Computed values

CuCo2Ge3 in P21/c / r²SCAN / density 8.00 g/cm3 / E_hull (compound itself excluded from the hull) 64 meV/atom / E_coh per atom 4.17 eV/atom / total density of states (TDOS) at E_F 0.15 per eV per atom
tau4-Al3FeSi2 in Pbcn / r²SCAN / B_0 126 GPa
Al2NaSb2O6F in R32 / r²SCAN / density 3.76 g/cm3 / E_hull (compound itself excluded from the hull) 153 meV/atom / E_coh per atom 4.92 eV/atom
In5Rh2Co8Hf5 in I4/m / r²SCAN / max. atomic moment 1.42 μB / μ_0M_s 0.00 T / magnitude of the spin polarization at the Fermi level 0.00 % / lowest energy among non-FM spin configurations, referenced to FM -52 meV per magnetic atom
zirconia in C2/m / r²SCAN / shear elastic modulus 38 GPa / Young's modulus of elasticity 102 GPa [experiment: ZrO2 (P21/c): Young's modulus = 244 GPa (powder, compiled measurements extrapolated to zero porosity); ZrO2 (baddeleyite, P21/c): shear modulus = 97 GPa]
ordered In0.5Al1.5O3 in Pbcn / r²SCAN / calculated direct band gap 3.95 eV
Mn3WO6 in Pa-3 / r2SCAN+U / ΔH_f -2.10 eV/atom
Al2GaScO6 in R3, (01-15) surface / r²SCAN / surface energy 1.71 J m⁻²